DFT results

Calculations on Sn₂ZnS₃ in P3m1, trigonal with MACE-MPA-0 (machine-learned potential) yield a formation energy from the elements of -0.43 eV atom⁻¹. Calculations on Cd₄S₂TeSe in P1, triclinic with GGA-PBEsol yield a formation energy from the elements of -0.52 eV atom⁻¹. With PET-OMat-S (machine-learned potential), we obtain for gamma-TiCu in P4/nmm a formation energy from the elements of -0.15 eV atom⁻¹. When it is measured, the formation enthalpy is -22.2 kJ/mol (powder, calorimetry). With MACE-MPA-0 (machine-learned potential), we obtain for NbMo₃S₆Se₂ in Pm, monoclinic (remark: doubtful: it includes the strain energy of another functional's geometry) a formation energy from the elements of -0.84 eV atom⁻¹.